First-principles data

silver indium zirconium fluoride AgInZrF8 [C2/c] by HSE06 => volume 14.3 Å³ per atom
cadmium aluminum sulfide Cd5Al4S11 [C2] by r²SCAN+rVV10 => volume 22.9 Å³ per atom
NdTe2 [P4/nmm] by r²SCAN+rVV10 => volume 30.6 Å³ per atom [experiment: volume = 29.30 Å³/atom (diffraction)]
Zr-Pd compound ZrPd2 [P6222] by r²SCAN+rVV10 => volume 16.9 Å³ per atom
Ba-Mg-Al compound Ba6Mg19Al4 [R3m] by r2SCAN => volume 28.4 Å³ per atom
barium tantalum oxide BaTa2O6 [Fm-3m] by HSE06 => volume 14.1 Å³ per atom
Na-Li-Co-Al compound NaLi8Co12Al15 [Cmmm] by r2SCAN => volume 13.7 Å³ per atom
hafnium tantalum silicide Hf2TaSi2 [P4/mbm] by r2SCAN => volume 17.1 Å³ per atom
barium nickel platinum oxide Ba3Ni2PtO9 [P63/mmc] by r²SCAN+U => volume 13.9 Å³ per atom
KNaO7Tl2V2 [P3] by r2SCAN => volume 16.6 Å³ per atom
potassium tantalum selenide K4Ta2Se9 [Pc] by SCAN => volume 34.0 Å³ per atom
molybdenum carbide Mo3C2 [Cmcm] by r2SCAN => volume 11.3 Å³ per atom
magnesium manganese nitride Mg2MnN2 [P-3m1] by r²SCAN+rVV10 => volume 11.2 Å³ per atom
nickel aluminum fluoride NiAlF7 [P21] by r²SCAN+rVV10 => volume 11.1 Å³ per atom
strontium copper indium oxide Sr2CuInO4 [P21/c] by r2SCAN => volume 16.4 Å³ per atom
nickel gallium silicide Ni4GaSi7 [I-42m] by r2SCAN => volume 13.1 Å³ per atom